{"compound": "Be₃B₂O₃N₂", "space_group": "Pmn2₁", "method": "DFT (PBE)", "volume [Å³/atom]": 6.5}
{"compound": "KMn₂O₄", "space_group": "P2₁", "method": "r2SCAN+U", "volume [Å³/atom]": 17.7}
{"compound": "AgAlSiS₄", "space_group": "Pc", "method": "DFT (r2SCAN)", "volume [Å³/atom]": 21.4}
{"compound": "Mn2Co3As", "space_group": "P-3m1", "method": "DFT (r2SCAN)", "volume [Å³/atom]": 11.7}
{"compound": "Cs₂BaNb₄Se₁₂", "space_group": "Cm", "method": "r2SCAN+rVV10", "volume [Å³/atom]": 29.8}
{"compound": "TlCuFeSe₂", "space_group": "I4̄m2", "method": "DFT (r2SCAN)", "volume [Å³/atom]": 22.2}
{"compound": "Fe₅Rh₇Sn₄", "space_group": "I222", "method": "DFT (PBE)", "volume [Å³/atom]": 15.1}
{"compound": "Sr₂BiFeO₆", "space_group": "P2₁/c", "method": "r2SCANh", "volume [Å³/atom]": 13.1}
{"compound": "RbCr₂F₆", "space_group": "Pnma", "method": "r2SCAN+U", "volume [Å³/atom]": 14.5}
{"compound": "Th₃Ir₂AuGa₃", "space_group": "P6̄2m", "method": "DFT (r2SCAN)", "volume [Å³/atom]": 21.2}
{"compound": "H₃Cl₃O₂", "space_group": "Cm", "method": "rev-vdW-DF2", "volume [Å³/atom]": 20.0}
{"compound": "V₅Co₄Ge₄", "space_group": "I4̄2m", "method": "DFT (r2SCAN)", "volume [Å³/atom]": 13.4}
{"compound": "Rb2AgBiCl6", "space_group": "Fm-3m", "method": "r2SCAN+rVV10", "volume [Å³/atom]": 30.2}
{"compound": "Sr₂CoO₃Cl", "space_group": "P2/c", "method": "r2SCAN+U", "volume [Å³/atom]": 15.7, "experiment": "Sr2CoO3Cl (P4/nmm): volume 15.57 Å³/atom (diffraction)"}
{"compound": "MgGaSe₂Br", "space_group": "P3m1", "method": "r2SCAN+rVV10", "volume [Å³/atom]": 24.7}
{"compound": "CdNiFe₄O₈", "space_group": "R3m", "method": "r2SCAN+U", "volume [Å³/atom]": 11.2}
{"compound": "Zr₂Pd₂GaSb", "space_group": "R3m", "method": "DFT (r2SCAN)", "volume [Å³/atom]": 20.5}
{"compound": "Ti3NiBe3Al2", "space_group": "P-62m", "method": "DFT (r2SCAN)", "volume [Å³/atom]": 13.2}
{"compound": "GaTiF₆", "space_group": "R3̄", "method": "DFT (r2SCAN)", "volume [Å³/atom]": 12.5}
{"compound": "ordered K₁.₅Li₀.₅S", "space_group": "R32", "method": "r2SCAN+rVV10", "volume [Å³/atom]": 30.1}
{"compound": "Ba2CoTaSe6", "space_group": "C2/m", "method": "r2SCAN+rVV10", "volume [Å³/atom]": 25.1}
{"compound": "MnFeO₂", "space_group": "P3̄m1", "method": "r2SCAN+U+rVV10", "volume [Å³/atom]": 10.5}
{"compound": "NaZnBi", "space_group": "P6₃/mmc", "method": "DFT (r2SCAN)", "volume [Å³/atom]": 28.0}
{"compound": "KMgBi", "space_group": "P4/nmm", "method": "DFT (PBE)", "volume [Å³/atom]": 34.5}